First-principles data

[PET-OMAD-S (machine-learned potential)] Pt3Si4Ti (space group No. 6) (remark: without LO-TO splitting): highest phonon wavenumber at q = 0 (without LO–TO splitting) = 405 cm^-1
[PBE] bcc In, under 1 GPa: theoretical density = 7.059 g/cm^3, mean distance to the closest neighbouring atom = 3.274 angstrom, d_min(In–any atom) = 3.274 angstrom [experiment: In (A6, I4/mmm) at ambient pressure: density = 7.31 g/cm³ (298 K)]
[PBE] SrAu2 (space group P6/mmm), -1.5% biaxial strain in the (0001) plane, other dimensions held: lowest q = 0 optical phonon frequency ν_opt (minus sign if imaginary) = 45.72 cm^-1
[PET-OMat-S (machine-learned potential)] tetragonal double perovskite CdO6Sr2W, under 10 GPa: average volume per atom = 13.3 Å^3/atom
[PBEsol] GaIn2N3 (space group No. 6), -2.4% strain applied along the [010] axis: elastic strain energy = 4.726 meV/atom, axial stress under uniaxial loading (tensile positive) = -4.457 GPa
[HSE06@PBE] Cd4SSe2Te (space group No. 6): calculated smallest direct gap = 1.009 eV
[MEAM (force field)] CoFe2MnNi8 (space group No. 123), -1.5% strain applied along the [001] axis: elastic strain energy = 1.399 meV/atom, axial stress under uniaxial loading (tensile positive) = -2.649 GPa
[SevenNet-l3i5 (machine-learned potential)] rock-salt MgS (space group Fm-3m), -1.5% uniaxial strain along [001]: average volume per atom = 17.7 Å^3/atom [experiment: unstrained MgS (Fm-3m): volume = 17.61 Å³/atom (diffraction)]